{"compound": "cubic Sc4SeS3", "space_group": "Pm-3m", "method": "r2SCAN", "ΔH_f [eV atom⁻¹]": -2.01}
{"compound": "monoclinic cesium gallium selenide CsGaSe2", "space_group": "C2/c", "method": "HSE06", "ΔH_f [eV atom⁻¹]": -1.12}
{"compound": "orthorhombic tantalum niobium oxide TaNb8O", "space_group": "Fmmm", "method": "r2SCAN", "ΔH_f [eV atom⁻¹]": -0.39}
{"compound": "rhombohedral strontium calcium tin nitride SrCaSn2N4", "space_group": "R-3m", "method": "r²SCAN+rVV10", "ΔH_f [eV atom⁻¹]": -0.60}
{"compound": "tetragonal RaGeAs2", "space_group": "I-42d", "method": "HSE06+D3", "ΔH_f [eV atom⁻¹]": -0.64}
{"compound": "rhombohedral perovskite LaCrO3", "method": "r²SCAN+U", "ΔH_f [eV atom⁻¹]": -3.20, "expt.": "LaCrO3 (Pnma): formation enthalpy = -1536 kJ/mol (298.15 K, from solid-state cell emf measured at 875-1175 K)"}
{"compound": "orthorhombic SrBi4Ta2O11Te", "space_group": "Pmc2_1", "method": "r2SCAN", "ΔH_f [eV atom⁻¹]": -2.16}
{"compound": "monoclinic barium cerium nitride BaCeN2", "space_group": "Cm", "method": "r2SCAN", "ΔH_f [eV atom⁻¹]": -1.24}
{"compound": "Mn5Si3-type V5Si3", "method": "r2SCAN", "ΔH_f [eV atom⁻¹]": -0.58, "expt.": "V5Si3 (tetragonal, I4/mcm): formation enthalpy = -115 kcal/mol (298 K)"}
{"compound": "rhombohedral SrSb2Te4", "space_group": "R-3m", "method": "r²SCAN+rVV10", "ΔH_f [eV atom⁻¹]": -0.61}
{"compound": "trigonal AgGeS", "space_group": "P-3m1", "method": "HSEsol", "ΔH_f [eV atom⁻¹]": -0.12}
{"compound": "Cs2Cd2ZnSnSb4", "space_group": "P42/mcm", "system": "no spin", "method": "HSE06", "ΔH_f [eV atom⁻¹]": -0.30}
{"compound": "cubic platinum iodide PtI2", "space_group": "Im-3m", "method": "r2SCAN", "ΔH_f [eV atom⁻¹]": -0.11, "expt.": "PtI2 (phase not stated): formation enthalpy = -17.15 kJ/mol (298 K)"}
{"compound": "hexagonal BF3", "space_group": "P6_3/m", "method": "HSE06+D3", "ΔH_f [eV atom⁻¹]": -2.93}
{"compound": "rhombohedral yttrium indium nitride YInN2", "space_group": "R-3m", "method": "r2SCAN", "ΔH_f [eV atom⁻¹]": -0.95}
{"compound": "La3YO6", "space_group": "R-3", "method": "r2SCAN", "ΔH_f [eV atom⁻¹]": -3.73}